Computed values

compound, space group, case, functional, remark, result, experiment
Zr4PdAu, Cmmm, -, r²SCAN+SOC, -, E_f -0.49 eV atom⁻¹, -
CaPt3Si, I4mm, -, DFT (r2SCAN), -, calculated bandgap 0.00 eV, -
MnPtCu2, I4/mmm, +4.5% uniaxial strain along [110], DFT (r2SCAN), -, V/N 13.4 Å^3/atom, -
ordered RbBr0.75I0.25, Cmmm, -, DFT (PBEsol), -, E_f -1.80 eV atom⁻¹, -
Ti3Ag5, Amm2, -, HSE12, -, density of states N(E) averaged over approximately E_F ± 0.4 eV 0.387 states/eV per atom; spin polarization near E_F -16.01 %; maximum local spin moment 1.441 Bohr magnetons, -
Mg6Ga2N, Fm-3m, -, PET-OMat-S (machine-learned potential), without LO-TO splitting, top zone-centre optical mode 464 cm^-1, -
HfSi2GeO8, Cmm2, at 4.5 GPa, DFT (r2SCAN), doubtful: two programs disagree under PBEsol, lowest optical-branch frequency at the BZ center (negative for an imaginary mode) 51.23 cm^-1, -
ordered Mg0.25Cd0.25Zn0.5Te, I-42m, -, DFT (PBEsol), without LO-TO splitting, top zone-centre optical mode 266 cm^-1, -
Na2ThP2, P-3m1, +1.5% uniaxial strain along [0001], RS-DDH, -, calculated bandgap 2.05 eV, -
CsKAu2F8, Imm2, on the lattice of CsRbAu2F8, HISS+SOC, -, calculated lowest direct band-gap energy E_dir 5.939 eV, -
ordered Ta0.5Nb0.5V2, F-43m, -, hybrid DFT (HSE06), -, density of states N(E) averaged over approximately E_F ± 0.2 eV 1.319 states/eV per atom, -
In2Al3GaP4Sb2, Cm, -, DFT (r2SCAN), -, electron effective mass 0.15 mₑ, -
Ti6AgSn2, P-62m, -, MACE-MPA-0 (machine-learned potential), without LO-TO splitting, top zone-centre optical mode 207 cm^-1, -
ordered Cd0.25Hg0.25Zn0.5Te0.75Se0.25, Cm, -, TASK, -, direction-averaged hole mass m_h (harmonic mean) 0.251 mₑ, -
Mg4ScAg3, Im-3m, -, SevenNet-l3i5 (machine-learned potential), -, E_f -0.09 eV atom⁻¹, -
Ba3MgTe4, Pm-3m, -, DFT (r2SCAN), doubtful: the cell and its end members may not have kept one structure, enthalpy of mixing ΔH_mix from the Fm-3m end members BaTe and MgTe 164.2 meV per atom, -
TiAg, P-3m1, 4 + 4 superlattice, hybrid DFT (HSE06), -, density of states N(E) averaged over approximately E_F ± 0.4 eV 0.508 states/eV per atom, -
ordered Rb2S0.5Se0.5, P4/mmm, -, DFT (PBEsol), -, V/N 39.8 Å^3/atom, -
AuMg2GaO4, I-42m, -, DFT (PBEsol), -, density of states N(E) averaged over approximately E_F ± 0.2 eV 0.159 states/eV per atom, -
LiSnP, P3m1, -, rev-vdW-DF2, doubtful: the gap is so narrow that the bands may be inverted, electron effective mass 0.48 mₑ, -
MoSiGe, P3212, -0.75% biaxial strain in the (0001) plane, hybrid DFT (HSE06), -, V/N 13.8 Å^3/atom, -
Zr3C2Si, P63/mmc, -, vdW-DF2, -, density of states N(E) averaged over approximately E_F ± 0.4 eV 0.319 states/eV per atom, -
Y3Se2SF3, R32, -, DFT (PBEsol), -, V/N 17.3 Å^3/atom, -
AgZn2Al, I-4m2, -, DFT (r2SCAN), -, phonon-limited basal-plane resistivity at 300 K 7.912 μΩ-cm; phonon-limited resistivity along the c axis at 300 K 9.725 μΩ-cm; λ 0.574; electron mean free path λ (300 K) 10.11 nm, -
SnS, Pnma, -1.2% uniaxial strain along [001], DFT (r2SCAN), doubtful: it relaxed to a cell whose proportions differ from the given one's by over 8%, V/N 25.5 Å^3/atom, unstrained SnS (Pnma): volume = 24.54 Å³/atom (diffraction)
Ca2CuO3, Immm, -, PET-OMAD-S (machine-learned potential), -, V/N 12.2 Å^3/atom, volume = 12.56 Å³/atom (diffraction)
V2CGe, C2/m, -, DFT (r2SCAN), -, shortest distance between vanadium and a neighbouring atom 2.012 angstrom, -
La2PdCuGe2, P-6m2, +1.6% uniaxial strain along [1-100], DFT (r2SCAN), -, density of states N(E) averaged over approximately E_F ± 0.2 eV 0.536 states/eV per atom; E(ε) − E(0) 2.098 meV per atom; σ_uniaxial (tensile > 0) 1.719 GPa, -
B3N2As, I-4m2, -3.6% uniaxial strain along [001], DFT (r2SCAN), -, ⟨ε_⊥⟩ 0.820 %, -
stannite Cu2HgGeS4, I-42m, +1% biaxial strain in the (110) plane, hybrid DFT (HSE06), -, calculated lowest direct band-gap energy E_dir 1.158 eV; E(ε) − E(0) 1.639 meV per atom; average in-plane stress (σ_xx + σ_yy)/2 (tensile > 0) 1.298 GPa, "unstrained Cu2HgGeS4 (high-temperature orthorhombic, Pmn21): band gap = 1.6 eV"
LiTaF6, Fm-3m, -, PBE0, -, calculated bandgap 9.16 eV, -
LiAg3I4, I-42m, -, r²SCAN+D3(BJ), -, direction-averaged hole mass m_h (harmonic mean) 0.614 mₑ, -